crystal & space group & system & experimental value & theory & remark & calculated bandgap [eV] \\
\hline
Hf₄NbC₄ & I4/m, no. 87 & biaxially strained by -3% in the (001) plane & - & r2SCAN & - & 0.00 \\
Pt3SSe5 & P31m & - & - & vdW-DF2 & - & 0.00 \\
Mn₃FeSn₂F₁₂ & C2, no. 5 & - & - & HSE06 & - & 3.41 \\
alpha-NbO₂ & - & - & band gap = 0.88 eV & HSE06 & - & 1.51 \\
HfOCl2 & R3m & at 0.5 GPa & - & optB88-vdW & - & 2.94 \\
skutterudite LaOs₄As₁₂ & - & at 9 GPa & LaOs4As12 (filled skutterudite, Im-3) at ambient pressure: band gap = 0 eV (a metal, no gap) & SCAN & - & 0.00 \\
CsSnI₃ & Cmcm, no. 63 & - & - & HSE06 & - & 2.39 \\
AlGaO₃ & R3c, no. 161 & - & AlGaO3 (alloy, R-3c): band gap = 6.45 eV (film, XPS energy-loss onset) & HSE06 & - & 5.83 \\
NaSbS₂ & C2/c, no. 15 & - & band gap = 1.73 eV (monoclinic, powder, 300 K, UV-Vis diffuse reflectance) & r2SCAN & doubtful: the result may owe much to the strain of another method's geometry & 0.62 \\
Fe₈Sn & I4/mmm, no. 139 & - & - & GAM & - & 0.00 \\
HfPdCu & I4mm, no. 107 & - & - & r2SCAN+D3(BJ)-ATM & - & 0.00 \\
YLuO3 & Pnma & -1.5% biaxial strain in the (100) plane & - & PBE0 & - & 6.97 \\